crystal  symmetry  system  theory  remark  result  measured
Na3SbO4  P2/c  -  evGW0 from r²SCAN  -  lowest direct quasiparticle bandgap at the evGW₀ level 5.64 eV  -
WMn  Pm3̄m, No. 221  -  r2SCAN meta-GGA  -  total magnetic moment per atom 0.68 μB per atom  -
SrCaMgP₂  Cmc2₁, No. 36  (010) facet  r2SCAN meta-GGA  -  surface energy 0.94 J/m2  -
Rb₂AsS₃  C2/m, No. 12  -  diffusion Monte Carlo on cohesion (with LDA's fixed nodes)  -  cohesive energy E_coh from diffusion quantum Monte Carlo 3.17 eV/atom  -
GdCoC  P4₂/mmc, No. 131  (100) facet  r2SCAN meta-GGA  -  surface energy 2.27 J/m2  -
ordered MgTe₀.₇₅Se₀.₂₅  Pm3̄m, No. 221  -  r2SCAN meta-GGA  -  compression modulus 53 GPa  -
ordered Hg₀.₅Cd₀.₂₅Zn₀.₂₅S  I4̄2m, No. 121  -  DD-r²SCANH with spin-orbit coupling  -  computed band gap 1.57 eV  -
ordered Mg₀.₂₅Cd₀.₇₅S  P4̄3m, No. 215  -  r²SCAN+rVV10  -  average volume per atom 24.4 A^3/atom  -
juangodoyite Na₂Cu(CO₃)₂  -  -  r²SCAN+rVV10  the magnetic order is undecided  total magnetic moment per atom 0.09 μB per atom  -
MgMnTi₂O₆  R3, No. 146  -  PBEsol+DMFT at 600 K, paramagnetic  -  largest equal-time local moment along one axis in DMFT 4.81 μ_B; max. long-lived local moment mz (DMFT, PM phase) 4.79 μ_B; paramagnetic bandgap Eg calculated with DMFT 2.73 eV  -
Ca₂TiSnSi₂O₁₀  P1̄, No. 2  -  r²SCAN+rVV10  -  crystallographic density Dx 4.09 g/cm^3; energy relative to the most stable decomposition products 1 meV/atom; crystal binding energy relative to isolated atoms 6.28 eV/atom  -
K₂SrCd₂O₄  C2/m, No. 12  -  r2SCAN meta-GGA  -  average volume per atom 18.7 A^3/atom  -
Tl₂TeBr₄  I4/mmm, No. 139  -  r²SCAN+rVV10  -  G 9 GPa; Young's modulus (Y) 22 GPa  -
SrY₂F₈  C2/m, No. 12  -  r2SCAN meta-GGA  -  crystallographic density Dx 4.93 g/cm^3; energy relative to the most stable decomposition products 33 meV/atom; crystal binding energy relative to isolated atoms 5.95 eV/atom  -
rhombohedral Cr₂S₃  -  -  derived from the RPA on formation and cohesion (on r²SCAN's orbitals)  -  mass-specific heat of formation −ΔHf/m from the RPA 2.227 kJ/g  -
NiVO₄  C2/m, No. 12  -  HSE06 hybrid DFT  -  computed band gap 1.53 eV  -
Zr₂Zn₂Al  Cmmm, No. 65  -  r2SCAN meta-GGA  -  compression modulus 114 GPa  -
Ca₃TeO₆  R3̄, No. 148  -  r2SCAN meta-GGA  -  crystallographic density Dx 4.06 g/cm^3; energy relative to the most stable decomposition products -75 meV/atom; crystal binding energy relative to isolated atoms 5.18 eV/atom  -
Mg₂Ga₂Se₅  P3̄m1, No. 164  -  HSE06 hybrid DFT  -  computed band gap 1.38 eV  -
RbNaPbO3  P21/m  -  DD-r²SCANH with spin-orbit coupling  -  energy by which the lowest direct gap exceeds the band gap with the DD-r2SCANH functional 0.05 eV  -
CaPt2Si  P6222  -  r2SCAN meta-GGA  -  ΔEf -1.07 eV/atom  -
PdCu₃Au₄  P4/mmm, No. 123  -  r2SCAN meta-GGA  -  crystallographic density Dx 15.08 g/cm^3; energy relative to the most stable decomposition products 10 meV/atom; crystal binding energy relative to isolated atoms 3.76 eV/atom; N(EF) 0.30 per eV per atom  -
ZrIr2  Fd-3m  -  r2SCAN meta-GGA  -  total magnetic moment per atom 0.00 μB per atom  -
MnAl₅  R3̄c, No. 167  without spin polarization  r2SCAN meta-GGA  -  average volume per atom 14.1 A^3/atom  -
Ca₂Pd₃Cu  R3̄m, No. 166  (101̄7) facet  r2SCAN meta-GGA  -  vacuum work function 3.18 eV  -
La₂RhCu  P2₁/m, No. 11  -  r2SCAN meta-GGA  -  ΔEf -0.49 eV/atom  -
ThAl₃  P6₃/mmc, No. 194  -  r2SCAN meta-GGA  -  compression modulus 89 GPa  -
spinel ZnGa₂O₄  -  -  HSE06 hybrid DFT  -  B (HSE06) 196 GPa; HSE06 shear modulus G 89 GPa; modulus of elasticity (HSE06) 232 GPa  bulk modulus 233 GPa (spinel), Young's modulus 227 GPa (polycrystal)
Cu2CoGeSe4  I-42m  -  r2SCAN meta-GGA  -  largest atomic magnetic moment 2.27 μ_B; Js 0.00 T; lowest energy among non-FM spin configurations, referenced to FM -37 meV per magnetic atom  -
La₁₁V₁₂O₃₆  P1, No. 1  -  r2SCAN meta-GGA  -  largest atomic magnetic moment 1.37 μ_B; Js 0.00 T; lowest energy among non-FM spin configurations, referenced to FM -18 meV per magnetic atom  -
BaAgTeF  P4/nmm  -  AFQMC on cohesion (with the RPA's size correction)  -  auxiliary-field QMC cohesive energy E_coh 4.16 eV/atom; correlation share of E_coh 34 %  -
Hf2Be3  Cmcm  -  r2SCAN meta-GGA  -  average volume per atom 14.0 A^3/atom  -